Q: What does PET-MAD-S 1.6 (machine-learned potential) give for ScZrN (space group P-6m2)?
A: The shear modulus (Hill average) is 80.74 GPa, the Young's modulus (Hill average) is 198.2 GPa, the elastic constant C11 is 289.0 GPa, the elastic constant C12 is 89.42 GPa, the elastic constant C13 is 35.47 GPa and the elastic constant C33 is 216.8 GPa.

Q: What does PBEsol give for YAlB (space group Cmcm)?
A: The lowest optical phonon at the zone centre (negative if imaginary) is 101.6 cm⁻¹, the electron-phonon coupling constant λ is 0.425 and the electrons' mean free path at 300 K is 6.454 nm.

Task: estimate the PBEsol result for MgHgS2 (space group C2/m).
Answer: density 5.552 g/cm³, mean distance to the nearest neighbour 2.395 Å, lattice constant a 6.954 Å, lattice constant b 3.767 Å, β of the conventional cell 91.04 ° and mean distance from the S site to its 4 nearest neighbours 2.534 Å

Q: What does LDA give for Sr₈RuIr₃ (space group Pm3̄m) (+1% uniaxial strain parallel to [111])?
A: The computed band gap is 0.00 eV.

Q: What does r2SCAN give for MnNi₅ (space group Cmmm) (+3.38% shear deformation between [100] and [010])?
A: The density of states within about 0.2 eV of the Fermi level is 0.670 states/eV per atom, the spin polarisation near the Fermi level is -55.35 %, the largest spin moment on one atom is 3.609 μB, the energy relative to the unstrained cell is 5.696 meV/atom and the shear stress is 4.849 GPa.

Q: What does PBEsol give for Cs₂Na₃LiP₂ (space group Pm)?
A: The formation energy is -0.33 eV per atom.

Task: estimate the PBEsol result for V₂AlC MAX phase ((112̄0)-plane biaxial strain: -1.5%).
Answer: volume 11.4 Å³ per atom

Q: What does PBEsol give for MgPb₂Sn₃Te₆ (space group C2/m)?
A: The hole mass (harmonic mean over directions) is 0.136 m_e.

Task: estimate the HSE06+BSE result for Mg₂AsN₃ (space group Cmc2₁).
Answer: refractive index at 589 nm with excitons 2.268

In the lab, unstrained SrCuSeF (P4/nmm) shows a volume of 18.25 Å³/atom (diffraction).
Task: estimate the HISS result for SrCuSeF (space group P4/nmm) (+1% uniaxial strain parallel to [110]).
Answer: volume 18.4 Å³ per atom

Q: What does MS-PBEl give for La₂Ni₃PdAs₄ (space group C222) (remark: doubtful: it includes the strain energy of another functional's geometry)?
A: The formation energy is -0.89 eV per atom.

Task: estimate the r2SCAN result for Sn₂Pb₃S₃Se₂ (space group R3̄m) (remark: doubtful: the gap is so narrow that the bands may be inverted).
Answer: hole mass (harmonic mean over directions) 0.084 m_e

Q: What does r2SCAN give for Ba₂AgO₂Cl (space group R3̄m)?
A: The computed band gap is 3.03 eV.

Q: What does HSE06 give for CsNaMgSe₂ (space group I4̄m2)?
A: The volume is 30.9 Å³ per atom.

Task: estimate the LDA result for Tl3Ga3SeS2Te3 (space group P1) (at 3 GPa).
Answer: volume 23.1 Å³ per atom

Q: What does r2SCAN give for AuAlS2 (space group R-3m)?
A: The elastic Debye temperature is 289.8 K.

Q: What does EAM (force field) give for Zr₂WAu (space group Fm3̄m)?
A: The bulk modulus is 156 GPa.

Q: What does PBEsol give for ZrCo2P2 (space group P-3m1) (+1% uniaxial strain along [11-20]) (remark: without LO-TO splitting)?
A: The highest zone-center phonon is 415 cm⁻¹.

Q: What does MACE-MPA-0+D3(BJ) (machine-learned potential) give for RbNa₂SbO₄ (space group I4̄2m) (remark: without LO-TO splitting)?
A: The highest zone-center phonon is 709 cm⁻¹.

Q: What does EAM (force field) give for Ni₅PtCo₂ (space group I4/mmm)?
A: The transverse speed of sound in a polycrystal is 2.562 km/s and the elastic Debye temperature is 382.5 K.

Task: estimate the AM05 result for La₂Au₂SbP (space group P3m1).
Answer: volume 23.9 Å³ per atom

Task: estimate the r2SCAN+SOC result for Cd3ZnSTe3 (space group P3m1).
Answer: computed band gap 0.48 eV

Q: What does optB86b-vdW give for Ir₃In (space group Pm3̄m)?
A: The lowest optical phonon at the zone centre (negative if imaginary) is 96.99 cm⁻¹.

Task: estimate the rMS-RPBEl result for Nb₄SiCN₂ (space group Pmm2) (remark: doubtful: the average over energy may be far from the value at the Fermi level itself, and can even change the other way).
Answer: density of states within about 0.2 eV of the Fermi level 0.398 states/eV per atom